crystal & space group & case & experimental value & theory & remark & result \\
\hline
LaNiBi & F$\bar{4}$3m, #216 & temperature: 300 & - & r2SCAN & - & largest eigenvalue of κ$_{lat}$ (r2SCAN, phonon BTE, T = 300 K) 3.40 W/(m·K); isotopically pure average lattice thermal conductivity at 300 K (r2SCAN, BTE) 3.41 W/(m·K); 4ph scattering rate Γ$_{4ph}$ normalised by the total rate for heat-carrying modes at 300 K (BTE with r2SCAN force constants) 21.7 %; r2SCAN BTE mean free path Λ$_{50}$ at 50% thermal conductivity accumulation at 300 K 11.5 nm; r2SCAN phonon thermal conductivity in the a direction at 300 K from Boltzmann transport theory 3.40 W/(m·K); lattice thermal conductivity along the b axis at 300 K (BTE, r2SCAN) 3.40 W/(m·K) \\
Ba$_{3}$AlSb$_{3}$ & Cmce, #64 & - & - & r²SCAN+rVV10 & - & largest eigenvalue of κ$_{lat}$ (r2SCAN, phonon BTE, T = 300 K) 1.25 W/(m·K) \\
BeGaBO$_{4}$ & R3, #146 & temperature: 300 & - & r2SCAN & - & largest eigenvalue of κ$_{lat}$ (r2SCAN, phonon BTE, T = 300 K) 27.92 W/(m·K); isotopically pure average lattice thermal conductivity at 300 K (r2SCAN, BTE) 21.79 W/(m·K); 4ph scattering rate Γ$_{4ph}$ normalised by the total rate for heat-carrying modes at 300 K (BTE with r2SCAN force constants) 3.0 %; r2SCAN BTE mean free path Λ$_{50}$ at 50% thermal conductivity accumulation at 300 K 204.8 nm; r2SCAN phonon thermal conductivity in the a direction at 300 K from Boltzmann transport theory 18.33 W/(m·K); lattice thermal conductivity along the b axis at 300 K (BTE, r2SCAN) 18.33 W/(m·K) \\
SnP$_{2}$S$_{6}$ & R3, #146 & - & - & r²SCAN+rVV10 & - & largest eigenvalue of κ$_{lat}$ (r2SCAN, phonon BTE, T = 300 K) 7.57 W/(m·K) \\
Mg3AsP & P3m1 & temperature: 300 & - & r²SCAN+rVV10 & - & largest eigenvalue of κ$_{lat}$ (r2SCAN, phonon BTE, T = 300 K) 2.10 W/(m·K); isotopically pure average lattice thermal conductivity at 300 K (r2SCAN, BTE) 2.07 W/(m·K); 4ph scattering rate Γ$_{4ph}$ normalised by the total rate for heat-carrying modes at 300 K (BTE with r2SCAN force constants) 12.8 %; r2SCAN BTE mean free path Λ$_{50}$ at 50% thermal conductivity accumulation at 300 K 11.8 nm; r2SCAN phonon thermal conductivity in the a direction at 300 K from Boltzmann transport theory 2.02 W/(m·K); lattice thermal conductivity along the b axis at 300 K (BTE, r2SCAN) 2.02 W/(m·K) \\
cation-ordered wurtzite Zn$_{3}$WN$_{4}$ & - & - & - & r2SCAN & - & largest eigenvalue of κ$_{lat}$ (r2SCAN, phonon BTE, T = 300 K) 41.08 W/(m·K) \\
Co$_{3}$RhO$_{6}$ & R3, #146 & temperature: 300, grain: 20 & - & r2SCAN & - & largest eigenvalue of κ$_{lat}$ (r2SCAN, phonon BTE, T = 300 K) 62.50 W/(m·K); isotopically pure average lattice thermal conductivity at 300 K (r2SCAN, BTE) 59.66 W/(m·K); 4ph scattering rate Γ$_{4ph}$ normalised by the total rate for heat-carrying modes at 300 K (BTE with r2SCAN force constants) 1.2 %; r2SCAN BTE mean free path Λ$_{50}$ at 50% thermal conductivity accumulation at 300 K 167.3 nm; r2SCAN phonon thermal conductivity in the a direction at 300 K from Boltzmann transport theory 58.17 W/(m·K); lattice thermal conductivity along the b axis at 300 K (BTE, r2SCAN) 58.17 W/(m·K) \\
LiGaGe$_{2}$N$_{4}$ & Pc, #7 & - & - & r2SCAN & - & largest eigenvalue of κ$_{lat}$ (r2SCAN, phonon BTE, T = 300 K) 69.26 W/(m·K); r2SCAN isotope effect P = (κ$_{pure}$ − κ$_{nat}$)/κ$_{nat}$ on the lattice thermal conductivity at 300 K 10.6 % \\
BeGeN2 & Pna21 & temperature: 300 & - & r2SCAN & - & largest eigenvalue of κ$_{lat}$ (r2SCAN, phonon BTE, T = 300 K) 68.91 W/(m·K); isotopically pure average lattice thermal conductivity at 300 K (r2SCAN, BTE) 79.46 W/(m·K); 4ph scattering rate Γ$_{4ph}$ normalised by the total rate for heat-carrying modes at 300 K (BTE with r2SCAN force constants) 1.0 %; r2SCAN BTE mean free path Λ$_{50}$ at 50% thermal conductivity accumulation at 300 K 300.7 nm; r2SCAN phonon thermal conductivity in the a direction at 300 K from Boltzmann transport theory 65.75 W/(m·K); lattice thermal conductivity along the b axis at 300 K (BTE, r2SCAN) 68.91 W/(m·K) \\
YRhTe & F$\bar{4}$3m, #216 & temperature: 300 & - & r²SCAN+rVV10 & - & largest eigenvalue of κ$_{lat}$ (r2SCAN, phonon BTE, T = 300 K) 7.91 W/(m·K); isotopically pure average lattice thermal conductivity at 300 K (r2SCAN, BTE) 8.05 W/(m·K); 4ph scattering rate Γ$_{4ph}$ normalised by the total rate for heat-carrying modes at 300 K (BTE with r2SCAN force constants) 10.9 %; r2SCAN BTE mean free path Λ$_{50}$ at 50% thermal conductivity accumulation at 300 K 24.7 nm; r2SCAN phonon thermal conductivity in the a direction at 300 K from Boltzmann transport theory 7.91 W/(m·K); lattice thermal conductivity along the b axis at 300 K (BTE, r2SCAN) 7.91 W/(m·K) \\
ZnSnN$_{2}$ & P$\bar{4}$m2, #115 & temperature: 300, grain: 20 & - & r2SCAN & - & largest eigenvalue of κ$_{lat}$ (r2SCAN, phonon BTE, T = 300 K) 65.96 W/(m·K); isotopically pure average lattice thermal conductivity at 300 K (r2SCAN, BTE) 73.88 W/(m·K); 4ph scattering rate Γ$_{4ph}$ normalised by the total rate for heat-carrying modes at 300 K (BTE with r2SCAN force constants) 6.0 %; r2SCAN BTE mean free path Λ$_{50}$ at 50% thermal conductivity accumulation at 300 K 147.3 nm; r2SCAN phonon thermal conductivity in the a direction at 300 K from Boltzmann transport theory 65.96 W/(m·K); lattice thermal conductivity along the b axis at 300 K (BTE, r2SCAN) 65.96 W/(m·K) \\
Cs$_{3}$Bi$_{2}$V$_{3}$O$_{12}$ & Cc, #9 & temperature: 300 & - & r2SCAN & - & largest eigenvalue of κ$_{lat}$ (r2SCAN, phonon BTE, T = 300 K) 0.83 W/(m·K); isotopically pure average lattice thermal conductivity at 300 K (r2SCAN, BTE) 0.66 W/(m·K); 4ph scattering rate Γ$_{4ph}$ normalised by the total rate for heat-carrying modes at 300 K (BTE with r2SCAN force constants) 20.4 %; r2SCAN BTE mean free path Λ$_{50}$ at 50% thermal conductivity accumulation at 300 K 5.7 nm; r2SCAN phonon thermal conductivity in the a direction at 300 K from Boltzmann transport theory 0.55 W/(m·K); lattice thermal conductivity along the b axis at 300 K (BTE, r2SCAN) 0.61 W/(m·K) \\
Al$_{4}$Si$_{4}$C$_{7}$ & R$\bar{3}$m, #166 & temperature: 300 & - & r2SCAN & - & largest eigenvalue of κ$_{lat}$ (r2SCAN, phonon BTE, T = 300 K) 83.05 W/(m·K); isotopically pure average lattice thermal conductivity at 300 K (r2SCAN, BTE) 71.37 W/(m·K); 4ph scattering rate Γ$_{4ph}$ normalised by the total rate for heat-carrying modes at 300 K (BTE with r2SCAN force constants) 4.1 %; r2SCAN BTE mean free path Λ$_{50}$ at 50% thermal conductivity accumulation at 300 K 109.9 nm; r2SCAN phonon thermal conductivity in the a direction at 300 K from Boltzmann transport theory 83.05 W/(m·K); lattice thermal conductivity along the b axis at 300 K (BTE, r2SCAN) 83.05 W/(m·K) \\
InGaTe$_{5}$ & I$\bar{4}$, #82 & temperature: 300 & - & r2SCAN & - & largest eigenvalue of κ$_{lat}$ (r2SCAN, phonon BTE, T = 300 K) 2.75 W/(m·K); isotopically pure average lattice thermal conductivity at 300 K (r2SCAN, BTE) 2.03 W/(m·K); 4ph scattering rate Γ$_{4ph}$ normalised by the total rate for heat-carrying modes at 300 K (BTE with r2SCAN force constants) 10.1 %; r2SCAN BTE mean free path Λ$_{50}$ at 50% thermal conductivity accumulation at 300 K 52.3 nm; r2SCAN phonon thermal conductivity in the a direction at 300 K from Boltzmann transport theory 1.64 W/(m·K); lattice thermal conductivity along the b axis at 300 K (BTE, r2SCAN) 1.64 W/(m·K) \\
Al$_{2}$Si$_{2}$O$_{7}$ & P2$_{1}$/c, #14 & - & - & r2SCAN & - & largest eigenvalue of κ$_{lat}$ (r2SCAN, phonon BTE, T = 300 K) 21.49 W/(m·K) \\
ZnBe$_{31}$O$_{32}$ & P3m1, #156 & temperature: 300 & - & r2SCAN & - & largest eigenvalue of κ$_{lat}$ (r2SCAN, phonon BTE, T = 300 K) 153.53 W/(m·K); isotopically pure average lattice thermal conductivity at 300 K (r2SCAN, BTE) 93.76 W/(m·K); 4ph scattering rate Γ$_{4ph}$ normalised by the total rate for heat-carrying modes at 300 K (BTE with r2SCAN force constants) 4.3 %; r2SCAN BTE mean free path Λ$_{50}$ at 50% thermal conductivity accumulation at 300 K 58.9 nm; r2SCAN phonon thermal conductivity in the a direction at 300 K from Boltzmann transport theory 60.36 W/(m·K); lattice thermal conductivity along the b axis at 300 K (BTE, r2SCAN) 60.36 W/(m·K) \\
MgAl$_{2}$GeN$_{4}$ & I$\bar{4}$2m, #121 & - & - & r2SCAN & - & largest eigenvalue of κ$_{lat}$ (r2SCAN, phonon BTE, T = 300 K) 93.58 W/(m·K) \\
beta-Si$_{3}$N$_{4}$ & P6$_{3}$/m, #176 & temperature: 300, grain: 20 & thermal conductivity = 69 W/(m K) (in the basal plane, 300 K) & r2SCAN & - & largest eigenvalue of κ$_{lat}$ (r2SCAN, phonon BTE, T = 300 K) 318.11 W/(m·K); isotopically pure average lattice thermal conductivity at 300 K (r2SCAN, BTE) 204.54 W/(m·K); 4ph scattering rate Γ$_{4ph}$ normalised by the total rate for heat-carrying modes at 300 K (BTE with r2SCAN force constants) 1.8 %; r2SCAN BTE mean free path Λ$_{50}$ at 50% thermal conductivity accumulation at 300 K 235.7 nm; r2SCAN phonon thermal conductivity in the a direction at 300 K from Boltzmann transport theory 132.45 W/(m·K); lattice thermal conductivity along the b axis at 300 K (BTE, r2SCAN) 132.45 W/(m·K) \\
cubic Lu$_{2}$O$_{3}$ & - & - & - & r2SCAN & - & largest eigenvalue of κ$_{lat}$ (r2SCAN, phonon BTE, T = 300 K) 13.79 W/(m·K) \\
CuPt-ordered InAs$_{0.5}$P$_{0.5}$ & R3m, #160 & temperature: 300 & - & r²SCAN+rVV10 & - & largest eigenvalue of κ$_{lat}$ (r2SCAN, phonon BTE, T = 300 K) 32.88 W/(m·K); isotopically pure average lattice thermal conductivity at 300 K (r2SCAN, BTE) 32.68 W/(m·K); 4ph scattering rate Γ$_{4ph}$ normalised by the total rate for heat-carrying modes at 300 K (BTE with r2SCAN force constants) 32.0 %; r2SCAN BTE mean free path Λ$_{50}$ at 50% thermal conductivity accumulation at 300 K 695.9 nm; r2SCAN phonon thermal conductivity in the a direction at 300 K from Boltzmann transport theory 32.43 W/(m·K); lattice thermal conductivity along the b axis at 300 K (BTE, r2SCAN) 32.43 W/(m·K) \\
HfCoAs & F$\bar{4}$3m, #216 & temperature: 300 & - & r2SCAN & - & largest eigenvalue of κ$_{lat}$ (r2SCAN, phonon BTE, T = 300 K) 20.22 W/(m·K); isotopically pure average lattice thermal conductivity at 300 K (r2SCAN, BTE) 20.35 W/(m·K); 4ph scattering rate Γ$_{4ph}$ normalised by the total rate for heat-carrying modes at 300 K (BTE with r2SCAN force constants) 4.1 %; r2SCAN BTE mean free path Λ$_{50}$ at 50% thermal conductivity accumulation at 300 K 97.8 nm; r2SCAN phonon thermal conductivity in the a direction at 300 K from Boltzmann transport theory 20.22 W/(m·K); lattice thermal conductivity along the b axis at 300 K (BTE, r2SCAN) 20.22 W/(m·K) \\
Cu$_{2}$NiV$_{2}$O$_{8}$ & P2$_{1}$/c, #14 & temperature: 300 & - & r2SCAN & without scattering by spins & largest eigenvalue of κ$_{lat}$ (r2SCAN, phonon BTE, T = 300 K) 7.32 W/(m·K); isotopically pure average lattice thermal conductivity at 300 K (r2SCAN, BTE) 6.10 W/(m·K); r2SCAN phonon thermal conductivity in the a direction at 300 K from Boltzmann transport theory 6.65 W/(m·K); lattice thermal conductivity along the b axis at 300 K (BTE, r2SCAN) 7.32 W/(m·K); κ$_{ph}$ ∥ c (300 K, BTE, r2SCAN) 5.62 W/(m·K) \\
LaCo4Sn3Sb9 & R3 & temperature: 300 & - & r²SCAN+rVV10 & - & largest eigenvalue of κ$_{lat}$ (r2SCAN, phonon BTE, T = 300 K) 4.13 W/(m·K); isotopically pure average lattice thermal conductivity at 300 K (r2SCAN, BTE) 4.04 W/(m·K); 4ph scattering rate Γ$_{4ph}$ normalised by the total rate for heat-carrying modes at 300 K (BTE with r2SCAN force constants) 9.4 %; r2SCAN BTE mean free path Λ$_{50}$ at 50% thermal conductivity accumulation at 300 K 52.1 nm; r2SCAN phonon thermal conductivity in the a direction at 300 K from Boltzmann transport theory 3.94 W/(m·K); lattice thermal conductivity along the b axis at 300 K (BTE, r2SCAN) 3.94 W/(m·K) \\
MgCd3Se4 & P-43m & temperature: 300 & - & r²SCAN+rVV10 & - & largest eigenvalue of κ$_{lat}$ (r2SCAN, phonon BTE, T = 300 K) 4.76 W/(m·K); isotopically pure average lattice thermal conductivity at 300 K (r2SCAN, BTE) 4.83 W/(m·K); four-phonon contribution to the total scattering rate of heat-carrying phonons at 300 K (dispersion-corrected r2SCAN) 25 %; r2SCAN BTE mean free path Λ$_{50}$ at 50% thermal conductivity accumulation at 300 K 107.0 nm; r2SCAN phonon thermal conductivity in the a direction at 300 K from Boltzmann transport theory 4.76 W/(m·K); lattice thermal conductivity along the b axis at 300 K (BTE, r2SCAN) 4.76 W/(m·K) \\